{"formula": "HoScCF2", "sg": "P3m1", "xc": "r2SCAN", "calculated density [g/cm³]": 6.56, "E_hull (compound itself excluded from the hull) [meV per atom]": 54}
{"formula": "SrCu2P2", "sg": "I4/mmm", "xc": "r2SCAN", "ΔEf [eV atom⁻¹]": -0.64}
{"formula": "Ge with 10% Si, doped with 10^20.47 cm⁻³ Ga, grown at 500 °C", "xc": "Our DFT code (r2SCAN)", "remark": "an upper limit", "log₁₀(compensating charge density/cm⁻³)": 12}
{"formula": "OsAl", "sg": "Pm-3m", "case": "(110) surface", "xc": "r2SCAN", "electron work function [eV]": 4.90}
{"formula": "TiP2", "sg": "Cmc21", "case": "(041) surface", "xc": "r2SCAN", "surface energy γ [J/m2]": 1.13}
{"formula": "(100)-oriented ScIr3B surface", "sg": "Pm-3m", "xc": "r2SCAN", "surface energy γ [J/m2]": 2.16}
{"formula": "Au3InPb", "sg": "P2_1/c", "xc": "r2SCAN", "atomic volume [Å³ per atom]": 22.6}
{"formula": "Cs2NaSbCl6 double perovskite", "sg": "Fm-3m", "xc": "r2SCAN+rVV10", "atomic volume [Å³ per atom]": 30.4}
{"formula": "fourfold-coordinated vacancy in polar HfO2 at Δμ(O) = −1 eV", "xc": "VASP (PBEsol, Makov-Payne)", "remark": "Fermi level 2 eV below the conduction edge", "E_form [eV]": 4.72}
{"formula": "Nb2CCl2", "sg": "R-3m", "xc": "optB86b-vdW", "atomic volume [Å³ per atom]": 16.7}
{"formula": "Zn2GeO4", "sg": "Imma", "xc": "r2SCAN", "atomic volume [Å³ per atom]": 10.4, "expt.": "Zn2GeO4 (R-3): volume = 13.41 Å³/atom (diffraction)"}
{"formula": "nitrogen-doped ZnSe with a dopant concentration of 10^20.7 cm⁻³, grown at 600 °C with anion share 0 and a hydrogen partial pressure of 10^0 bar", "xc": "Our DFT code (r2SCAN)", "log₁₀ of the hole density in cm⁻³": 17.82, "log10 of the solubility limit in cm⁻³": 19.48, "thermodynamic supersaturation [eV]": 0.213}